Computed values

MoSnSSe3 (P3m1, no. 156) by rVV10 -> N(E) within ~0.2 eV of EF 0.387 states/eV per atom, isotropic shear modulus μ (Hill approximation) 14.05 GPa, VRH-averaged elastic modulus E 37.98 GPa, single-crystal elastic constant C11 102.7 GPa, single-crystal elastic constant C12 31.49 GPa, single-crystal elastic constant C13 27.18 GPa
Y2Ag3 (I4/mmm, no. 139) by HISS -> N(E) within ~0.2 eV of EF 0.488 states/eV per atom
Ti2Sn (P63/mmc, no. 194) by PBEsol+SOC -> N(E) within ~0.2 eV of EF 0.645 states/eV per atom
ruthenium (R-3m, no. 166) by GGA-PBEsol -> N(E) within ~0.2 eV of EF 0.850 states/eV per atom, ⟨vF⟩ 5.490 10⁵ m/s
BeHf (Cmcm, no. 63) by GGA-PBEsol -> N(E) within ~0.2 eV of EF 1.171 states/eV per atom, ⟨vF⟩ 2.864 10⁵ m/s, Drude plasma energy ħω_p averaged over directions 4.743 eV, (ρλ)_avg over directions 7.690 10⁻¹⁶ Ω m²
TaSn (P213) by LAK -> N(E) within ~0.2 eV of EF 0.330 states/eV per atom
Al2RuCu (Fm-3m) by BEEF-vdW -> N(E) within ~0.2 eV of EF 0.415 states/eV per atom, ⟨vF⟩ 6.718 10⁵ m/s, isotropic shear modulus μ (Hill approximation) 52.67 GPa, VRH-averaged elastic modulus E 142.1 GPa, single-crystal elastic constant C11 181.4 GPa, single-crystal elastic constant C12 144.4 GPa
Hf2Zr2As (P-3m1, no. 164) by r2SCAN+rVV10 -> N(E) within ~0.2 eV of EF 0.770 states/eV per atom
TaVCN (Imm2) by GGA-PBEsol -> N(E) within ~0.2 eV of EF 0.719 states/eV per atom, ⟨vF⟩ 2.466 10⁵ m/s, isotropic shear modulus μ (Hill approximation) 215.3 GPa, VRH-averaged elastic modulus E 529.1 GPa, Drude plasma energy ħω_p averaged over directions 3.939 eV, (ρλ)_avg over directions 9.450 10⁻¹⁶ Ω m²
NbMo3 (P4/mmm, no. 123) by DFT-LDA -> N(E) within ~0.2 eV of EF 0.542 states/eV per atom
Fe3Ge (Pm-3m, no. 221) by BEEF-vdW -> N(E) within ~0.2 eV of EF 0.807 states/eV per atom, ⟨vF⟩ 2.681 10⁵ m/s, DOS spin polarization near EF -34.25 %, maximum site-projected spin moment 2.251 Bohr magnetons [experiment: ordered moment = 2.2 μB (for Fe, by magnetisation measurements)]
TiRh4Pt (F-43m, no. 216) by SCAN+rVV10 -> N(E) within ~0.2 eV of EF 1.405 states/eV per atom
RuIn2 (Fddd, no. 70) by r²SCAN -> N(E) within ~0.2 eV of EF 0.115 states/eV per atom, isotropic shear modulus μ (Hill approximation) 54.20 GPa, VRH-averaged elastic modulus E 142.7 GPa, Hill-averaged Poisson ratio 0.317, polycrystalline longitudinal sound velocity 4.502 km/s, isotropic aggregate VS 2.332 km/s
NbNi2 (Cmcm, no. 63) by r²SCAN -> N(E) within ~0.2 eV of EF 0.548 states/eV per atom, Drude plasma energy ħω_p averaged over directions 4.086 eV, (ρλ)_avg over directions 12.85 10⁻¹⁶ Ω m²
Mg3Rh3Ge (R-3m, no. 166) by AM05 -> N(E) within ~0.2 eV of EF 0.185 states/eV per atom
ScLiGa2 (R-3m, no. 166), on the lattice of ScCuGa2 by HSE -> N(E) within ~0.2 eV of EF 0.289 states/eV per atom, ⟨vF⟩ 6.698 10⁵ m/s